DFT results

When hexagonal HfS [P63/mmc] (using the TiS cell parameters) is calculated with HSEsol, the calculated bandgap energy is 0.00 eV.
We ran HSE06 hybrid DFT on rhombohedral Mg2Cd3Se5 [R-3m] (using the Mg2Cd3S5 cell parameters) and found that its calculated bandgap energy is 0.94 eV.
We ran DFT (PBEsol) on tetragonal B4PAsSb2 [I-42m] (-1.5% equibiaxial strain in (001)) and found that its calculated bandgap energy is 0.53 eV.
When orthorhombic GaB3N2Sb2 [Imm2] is calculated with r2SCAN+D3(BJ), the calculated bandgap energy is 0.00 eV.
We ran r2SCAN meta-GGA on rhombohedral CoFeO3 [R3c] (using the TiFeO3 cell parameters) and found that its calculated bandgap energy is 0.00 eV.
We ran HSE12 on monoclinic Zr2SSe2Te [Pm] (+2.4% uniaxial deformation along [001]) and found that its calculated bandgap energy is 0.57 eV.
We ran AM05 on tetragonal In2Ga3N5 [I-4m2] and found that its calculated bandgap energy is 0.54 eV. As measured, In2Ga3N5 (alloy, P63mc) has a band gap of 2.05 eV (film, optical transmission).
When Ti2CN [I41/amd] is calculated with HSE06 hybrid DFT, the calculated bandgap energy is 0.00 eV.
When orthorhombic Mg2ZnO3 [Immm] is calculated with WC, the calculated bandgap energy is 2.87 eV.
We ran AM05 on cubic ZnY2O4 [Fd-3m] and found that its calculated bandgap energy is 2.52 eV.
We ran DD-r2SCANH on HfAuAl [F-43m] (-0.5% biaxial strain in the (001) plane) and found that its calculated bandgap energy is 0.97 eV.
When CaMgPd2Ga2 [P-3m1] is calculated with GAM (remark: doubtful: it relaxed to a cell whose proportions differ from the given one's by over 8%), the calculated bandgap energy is 0.00 eV.
We ran DFT (PBEsol) on tetragonal Ca4Cu4SbAs3 [I4mm] and found that its calculated bandgap energy is 0.00 eV.
When cubic NbMnFeSn [F-43m] is calculated with optPBE-vdW (remark: doubtful: the gap is so narrow that the bands may be crossed or inverted), the calculated bandgap energy is 0.06 eV.
We ran revPBE0 on rhombohedral PbGeSeTe [R3m] (using the PbSnSeTe cell parameters) and found that its calculated bandgap energy is 1.66 eV.
When Ga3AlNP3 [Pmm2] is calculated with GW (G0W0@HSE06), the calculated bandgap energy is 1.86 eV.
When ThSi2-type YSi2 [I41/amd] (+1.5% uniaxial strain along [100]) is calculated with HSE06 hybrid DFT, the calculated bandgap energy is 0.00 eV. In the lab, unstrained YSi2 (phase not stated) shows a band gap of 0 eV (metallic, no gap).
We ran DD-RSH-CAM on monoclinic CaWO4 [P2/c] (+1.6% equibiaxial strain in (100)) and found that its calculated bandgap energy is 6.48 eV.
When rhombohedral Sr2NBr [R3m] is calculated with RS-DDH, the calculated bandgap energy is 3.13 eV.
We ran DD-r2SCANH+SOC on monoclinic Ag3SiF7 [Cm] and found that its calculated bandgap energy is 4.92 eV.
When rhombohedral In2Al2P3Sb [R3m] is calculated with DFT (PBEsol), the calculated bandgap energy is 0.40 eV.
When tetragonal Hf5BN4 [I4/m] (at a pressure of 6 GPa) is calculated with BLYP, the calculated bandgap energy is 0.00 eV.
When rhombohedral BaCaS2 [R-3m] (+0.8% equibiaxial strain in (0001)) is calculated with DD-r2SCANH, the calculated bandgap energy is 3.80 eV.
We ran r2SCAN meta-GGA on monoclinic OsRuFe2P8 [C2/m] (-1% uniaxial deformation along [001]) and found that its calculated bandgap energy is 0.54 eV.